We ran HSE06 on In3 Ru2 Sc3 (space group P-62m) and found that its atomic volume is 19.7 A^3/atom.

When AgGaO2 (R-3m) is measured, the band gap is 2.5 eV (3-layer polytype, powder, diffuse reflectance). We ran HSE06 on alpha-AgGaO2 (space group R-3m) and found that its calculated energy gap is 2.04 eV.

As measured, Cs1 Nd1 O2 (P63/mmc) has a volume of 20.03 Å³/atom (diffraction). When Cs1 Nd1 O2 (space group R-3m) is calculated with HSE06, the atomic volume is 20.0 A^3/atom.

When cubic double perovskite strontium aluminum niobate (+1% biaxial strain in the (110) plane) is calculated with r2SCAN, the calculated minimum direct energy gap is 3.404 eV.